Q: What does PET-MAD-S 1.6 (machine-learned potential) give for intermetallic ZnAg2Sn [Fm-3m]?
A: The softest optical mode frequency at q = 0 (negative if unstable) is 68.84 cm-1.

Q: What does PBE+D4 give for rubidium fluoride (RbF) [Fm-3m]?
A: The volume per atom is 23.2 A^3/atom.
Experiment gives it a volume of 22.43 Å³/atom (diffraction).

Q: What does LDA give for vanadium tin sulfide (VSnS4) [P2/m] (+3% biaxial strain in the (100) plane)?
A: The average DOS within approximately ±0.2 eV of the Fermi level is 0.522 states/eV per atom, the spin polarization near the Fermi level is 46.13 % and the maximum site-projected spin moment is 0.898 μ_B.

Task: estimate the PW91 result for intermetallic HfV [P-6m2].
Answer: average DOS within approximately ±0.2 eV of the Fermi level 1.322 states/eV per atom, avg. Fermi velocity v_F 2.409 10⁵ m/s, spin polarization near the Fermi level 53.66 % and maximum site-projected spin moment 1.157 μ_B

Q: What does PBE+D3(BJ) give for In3SbS2Se4 [Cm] (+0.5% uniaxial strain along [100])?
A: The unit-cell edge length a is 6.941 Å, the unit-cell edge length b is 3.912 Å, the lattice constant c is 18.54 Å, the theoretical density is 5.583 g/cc, the avg. NN distance r_NN is 2.654 Å and the shortest In nearest-neighbour distance is 2.526 Å.

Q: What does r2SCAN give for intermetallic YPdSn [F-43m]?
A: The average DOS within approximately ±0.2 eV of the Fermi level is 1.024 states/eV per atom and the avg. Fermi velocity v_F is 3.162 10⁵ m/s.

Q: What does PET-OMAD-S (machine-learned potential) give for scandium aluminum gallium nitride (ScAlGaN3) [P3m1]?
A: The elastic tensor component C44 is 120.9 GPa, the ν (Hill average) is 0.241, the longitudinal sound speed in the polycrystalline material is 8.846 km/s, the aggregate shear-wave velocity V_S is 5.168 km/s and the Debye temperature from elastic constants is 802.0 K.

Q: What does MACE-MPA-0+D3(BJ) (machine-learned potential) give for ordered Ga0.5Al0.5N [P3m1]?
A: The volume per atom is 11.0 A^3/atom.

Task: estimate the TPSS result for HfTiS4 [Pc] (remark: doubtful: it includes the strain energy of another functional's geometry).
Answer: formation enthalpy -1.30 eV per atom

Q: What does PBEsol give for VSiC2 [P3m1]?
A: The average DOS within approximately ±0.2 eV of the Fermi level is 0.418 states/eV per atom.

Q: What does LDA give for NaCl-type SnS?
A: The Debye temperature from elastic constants is 304.9 K.
As measured, SnS (phase not stated) has a Debye temperature of 270 K (80 K).

Task: estimate the rev-vdW-DF2 result for GeBi2Sb2S7 [P3m1].
Answer: hole eff. mass (directional harmonic avg.) 0.413 m₀

Task: estimate the rev-vdW-DF2 result for ordered GeS0.25Se0.5Te0.25 [Pm] (+2% uniaxial strain along [100]).
Answer: calculated minimum direct band gap 0.753 eV

Task: estimate the PBEsol result for scandium tantalum oxide (ScTaO4) [P21].
Answer: Debye temperature from elastic constants 549.6 K

Q: What does PBEsol give for Ta2O5 [Cm]?
A: The calculated energy band gap is 2.89 eV.
Experiment gives Ta2O5 (phase not stated) a band gap of 3.9 eV.

Q: What does WC give for Na3AlCSe [Ima2] (-2% biaxial strain in the (001) plane)?
A: The hole eff. mass (directional harmonic avg.) is 1.563 m₀.

Q: What does PBEsol give for C15 NaPt2 [Fd-3m]?
A: The Hill shear modulus is 77.59 GPa, the Hill Young's modulus E_H is 196.8 GPa, the elastic tensor component C11 is 219.8 GPa, the elastic tensor component C12 is 102.7 GPa, the elastic tensor component C44 is 93.68 GPa and the ν (Hill average) is 0.269.

Task: estimate the rVV10 result for CuH4VO4 [P-1] (remark: doubtful: the gap is so narrow that the bands may be inverted).
Answer: m_e* 4.43 m₀

Task: estimate the PET-OMAD-S (machine-learned potential) result for BaHfH6 [C2/m].
Answer: volume per atom 9.4 A^3/atom

Task: estimate the PET-OMAD-S+D3(BJ) (machine-learned potential) result for alpha-Li3N (+0.5% biaxial strain in the (0001) plane) (remark: without LO-TO splitting).
Answer: highest phonon wavenumber at q = 0 (without LO–TO splitting) 765 cm-1

Q: What does WC give for Lu2GaAlO6 [Cm]?
A: The volume per atom is 11.7 A^3/atom.

Task: estimate the PBE result for ordered Ba0.5Ca0.5F2 [P4/mmm].
Answer: softest optical mode frequency at q = 0 (negative if unstable) 122.6 cm-1, relative permittivity ε_r (electronic contribution, averaged over directions) 2.323, long-wavelength index of refraction (isotropic average) 1.524 and n_e − n_o 0.009

Q: What does rSCAN give for SiPt [I-4m2]?
A: The average DOS within approximately ±0.2 eV of the Fermi level is 0.434 states/eV per atom.

Q: What does PET-MAD-S 1.6 (machine-learned potential) give for ZrNbCN [P4/mmm]?
A: The volume per atom is 11.8 A^3/atom.

Q: What does PBEsol give for intermetallic MnFe2Co [Pmmm] (-1.5% uniaxial strain along [100])?
A: The total magnetic moment per atom is 2.01 μB/atom.

Q: What does PBE give for a freestanding sheet of GeSb2Te4 (+0.75% biaxial strain in its plane)?
A: The calculated minimum direct band gap is 0.532 eV.

Q: What does PBEsol give for ordered MgZr0.5Ti0.5O3 [Fm-3m]?
A: The theoretical density is 3.860 g/cc, the avg. NN distance r_NN is 2.096 Å, the unit-cell edge length a is 7.874 Å and the average Mg-site bond length (12 nearest neighbors) is 2.784 Å.

Task: estimate the r2SCAN result for ordered Mg0.25Zn0.75O [P3m1] (+2% biaxial strain in the (0001) plane).
Answer: unit-cell edge length a 3.316 Å, lattice constant c 10.12 Å, theoretical density 4.899 g/cc, avg. NN distance r_NN 1.987 Å, shortest Zn nearest-neighbour distance 1.988 Å and maximum distance from Zn to its first-shell neighbors 2.005 Å

Q: What does PBE+U give for europium silver germanide (Eu2Ag2Ge3) [Cmcm]?
A: The total magnetic moment per atom is 2.02 μB/atom.

Task: estimate the PBE+D3(BJ) result for ordered Mg0.5Zn0.5SiO3 [R3] (-3.6% uniaxial strain along [11-20]).
Answer: m_e* 0.40 m₀

Q: What does PBEsol give for intermetallic Ir2Cu [I4/mcm] (+2% biaxial strain in the (001) plane, other dimensions held)?
A: The average DOS within approximately ±0.2 eV of the Fermi level is 1.373 states/eV per atom, the strain energy E_s is 17.97 meV atom⁻¹ and the average of the two in-plane principal stresses (tension taken as positive) is 10.66 GPa.

Task: estimate the r2SCAN result for strontium barium fluoride (SrBa2F6) [P-3m1].
Answer: softest optical mode frequency at q = 0 (negative if unstable) 59.86 cm-1